r2SCAN+rVV10 predicts that Fe₈Sn₃Se₁₉ (P2₁/c, monoclinic) (spin polarization neglected) has a volume of 18.4 Å³/atom.
r²SCAN predicts that Co2GeAs (Pmn21) has a net magnetic moment of 0.00 μB/atom.
r²SCAN gives Mn₂Fe₃Al₄ (P-3m1, trigonal) a largest atomic moment of 3.29 μB, a magnetisation of 1.33 T, a size of the spin polarisation at Fermi level of 31 % and a lead of parallel spins over the best other order of 73 meV per magnetic atom.
r²SCAN predicts that MnNi₂Sn₂ (P-3m1, trigonal) has a density of 8.21 g/cm³, an energy above competing phases of 15 meV/atom, a cohesive energy of 4.00 eV/atom and a states at Fermi level of 0.27 per eV per atom.
r2SCAN+U gives NaLi₂Ni₂O₄ (C2/m, monoclinic) a volume of 10.4 Å³/atom.
r²SCAN gives Ca₂ScTaO₆ (R3, rhombohedral) (remark: without LO-TO splitting) a highest zone-center phonon frequency of 820 cm-1.
r2SCAN+rVV10 gives Sc₅Te₆Se₂ (C2/m, monoclinic) a density of 5.13 g/cm³, an energy above competing phases of 76 meV/atom, a cohesive energy of 4.64 eV/atom and a states at Fermi level of 0.28 per eV per atom.
r2SCAN, with HSE06's ε∞ gives Gd2Hf2O7 (Fd-3m) a static dielectric constant of 34.7.
r²SCAN predicts that ScAlO₃ (R3c, rhombohedral) has a formation energy of -3.53 eV/atom.
r2SCAN+U predicts that Fe2Si2O7 (C2/m) has a net magnetic moment of 0.00 μB/atom.
r²SCAN predicts that K₃BiS₃ (P2₁3, cubic) has a volume of 30.4 Å³/atom. Experiment gives it a volume of 30.13 Å³/atom (298 K, diffraction).
r2SCAN+rVV10 gives AlSb₃ (P6₃mc, hexagonal) a volume of 39.2 Å³/atom.
r2SCAN+rVV10 gives SrTh₅Sb₃ (Pm, monoclinic) a largest atomic moment of 0.15 μB, a magnetisation of 0.01 T, a size of the spin polarisation at Fermi level of 3 % and a lead of parallel spins over the best other order of 30 meV per magnetic atom.
r2SCAN+U predicts that ZnFe₅O₉ (P2₁/c, monoclinic) has a largest atomic moment of 3.89 μB, a magnetisation of 0.00 T and a lead of parallel spins over the best other order of -205 meV per magnetic atom.
RPBE predicts that the Pd₂Pt₃Hg₂Bi₄ (0001) surface (R-3m, rhombohedral) (remark: on (0001), next to Hg and Pd) has an energy of O2's fragments side by side in RPBE of -0.54 eV.
PBEsol gives Hf6Zr8Pd7 (I4/mmm) a net magnetic moment of 0.00 μB/atom.
r²SCAN predicts that Na₃O(OH) (Pnma, orthorhombic) has a shear modulus of 22 GPa and a Young's modulus of 55 GPa.
r2SCAN, of the electrons alone, at long wavelengths gives LaLu₃Cr₆O₂₄ (C2, monoclinic) a refractive index of 1.960 and a birefringence of 0.109.
r²SCAN gives Mn2Co2NiRhSn2 (P-4m2) a bulk modulus of 168 GPa.
r2SCAN+rVV10 gives the AgBiS₂ (01-12) surface (R-3m, rhombohedral) a surface energy of 0.56 J/m2.
r²SCAN gives Sr₂ThO₄ (Pbam, orthorhombic) a bulk modulus of 100 GPa.
r²SCAN predicts that CaCoC₂ (Cmcm, orthorhombic) (remark: the magnetic order is undecided) has a largest atomic moment of 0.86 μB, a magnetisation of 0.19 T, a size of the spin polarisation at Fermi level of 28 % and a lead of parallel spins over the best other order of 3.3 meV per magnetic atom.
r2SCAN+D4 gives BiAs (R3, rhombohedral) a net magnetic moment of 0.00 μB/atom.
r²SCAN gives Sm₃IrIn₅ (P-62m, hexagonal) (remark: 4f moments left out) a net magnetic moment of 0.00 μB/atom.